DFT results

When ZnPdCa (space group Imma, no. 74) is calculated with DFT (PBEsol) (remark: without LO-TO splitting), the highest-frequency Γ mode without LO–TO splitting is 218 cm-1.

We ran vdW-DF2 on Al6InP7 (space group Imm2, no. 44) and found that its hole effective mass (harmonic mean over directions) is 0.497 m_e.

When ZnCdMg2SeS3 (space group Cm, no. 8) is calculated with DFT (r2SCAN), the density is 3.578 g cm⁻³, the mean nearest-neighbour distance is 2.411 Å, the length of lattice vector a is 8.122 Å, the cell length b is 8.111 Å, the lattice parameter c is 6.943 Å and the angle β between the conventional lattice vectors a and c is 125.4 degrees.

We ran DFT (r2SCAN) on Fe4LaCa3C4 (space group I4mm, no. 107) (biaxially strained by -0.5% in the (100) plane) and found that its N(E) within ~0.4 eV of E_F is 0.719 states/eV per atom, its strain energy E_s is 0.521 meV per atom and its mean in-plane stress σ_∥ (positive = tensile) is -0.922 GPa.

In the lab, BaZnO2 (P3121) shows a volume of 16.84 Å³/atom (diffraction). When barium zincate (space group P3121, no. 152) is calculated with mBEEF, the cell volume per atom is 17.1 Å3/atom.

We ran MACE-MPA-0 (machine-learned potential) on δ-Al3Ni2 (space group P-3m1) (-2% uniaxial strain along [11-20]) and found that its strain energy E_s is 3.654 meV per atom and its uniaxial stress (tension positive) is -4.185 GPa.

We ran DFT (LDA) on Sn2GeSSe5 (space group P3m1, no. 156) and found that its theoretical bandgap is 0.00 eV.

We ran hybrid DFT (HSE06) on Y3Fe2Cd (space group P4/mmm) (on the lattice of Y3Fe2Zn) and found that its net spin moment is 0.92 μ_B/atom.

We ran r2SCAN0 on lanthanum yttrium oxide (space group P3m1, no. 156) (SL with (m, n) = (1, 1)) and found that its theoretical bandgap is 6.56 eV.

When Cu3PtSr2 (space group R-3m, no. 166) is calculated with hybrid DFT (HSE06), the E_f is -0.25 eV per atom.

We ran AM05 on ZrNiSi (space group P63mc) and found that its N(E) within ~0.2 eV of E_F is 0.261 states/eV per atom.

When Ni2ScYMg (space group I-4m2, no. 119) is calculated with SevenNet-0 (machine-learned potential), the cell volume per atom is 19.1 Å3/atom.

When Si4SeS5O2 (space group P1, no. 1) is calculated with r2SCAN+D3(BJ) (remark: doubtful: it includes the strain energy of another functional's geometry), the ΔH_mix relative to Si2S3O (C2) and Si2Se3O (C2) is 1.922 meV per atom.

When Zn2Ni3Cr (space group P4/mmm, no. 123) is calculated with DFT (PBEsol), the stiffness matrix element C33 is 260.3 GPa, the stiffness matrix element C44 is 127.6 GPa, the ν_H is 0.300, the longitudinal acoustic velocity (polycrystalline average) is 5.992 km/s, the speed of sound (shear waves, polycrystal) is 3.203 km/s and the elastic-constant Debye temperature T_D is 476.2 K.

We ran DFT (PBEsol) on Be5Se2Te3 (space group I-4m2, no. 119) (under 12 GPa pressure) (remark: without LO-TO splitting) and found that its highest-frequency Γ mode without LO–TO splitting is 652 cm-1.

When InScSb2Se6 (space group Pm, no. 6) is calculated with r2SCAN+D3(BJ), the E_f is -0.80 eV per atom.

When Li3Sc3Ag3AlGa2 (space group Imm2) is calculated with DFT (PBEsol), the isotropic shear modulus μ (Hill approximation) is 48.80 GPa, the aggregate Young's modulus Y (VRH) is 122.4 GPa, the frequency of the highest optical mode at Γ in the computed cell is 399.1 cm-1, the ΔH_mix relative to LiScAgAl (F-43m) and LiScAgGa (F-43m) is 0.232 meV per atom, the ν_H is 0.254 and the longitudinal acoustic velocity (polycrystalline average) is 5.183 km/s.

When dehydroxylated pyrophyllite (Al2Si4O11) (space group P-1, no. 2) (biaxially strained by +2.25% in the (001) plane) is calculated with DD-PBE0, the theoretical bandgap is 8.52 eV.

We ran PBEsol+D3 on InCuSTe (space group I212121, no. 24) (remark: doubtful: it includes the strain energy of another functional's geometry) and found that its E_f is -0.30 eV per atom.

When Al3Ga2O8 (space group C2/m, no. 12) (biaxially strained by +2% in the (010) plane) is calculated with DFT (r2SCAN), the largest Al–ligand distance in the first coordination shell is 1.975 Å and the lattice strain perpendicular to the (010) planes is -1.169 %.

We ran WC on CrV7 (space group I4/mmm, no. 139) and found that its theoretical bandgap is 0.00 eV.

We ran DFT (r2SCAN) on Hg2CdTeSSe (space group P21, no. 4) and found that its lowest zone-centre optic mode frequency (negative when imaginary) is 20.16 cm-1.

When Ga2Al3Sb3As2 (space group Imm2) is calculated with PET-OMat-S (machine-learned potential), the E_f is -0.24 eV per atom.

When Y4MnFeZn2C2 (space group I4/mmm) is calculated with DFT (PBEsol), the ν_H is 0.237, the longitudinal acoustic velocity (polycrystalline average) is 5.665 km/s, the speed of sound (shear waves, polycrystal) is 3.327 km/s and the elastic-constant Debye temperature T_D is 422.7 K.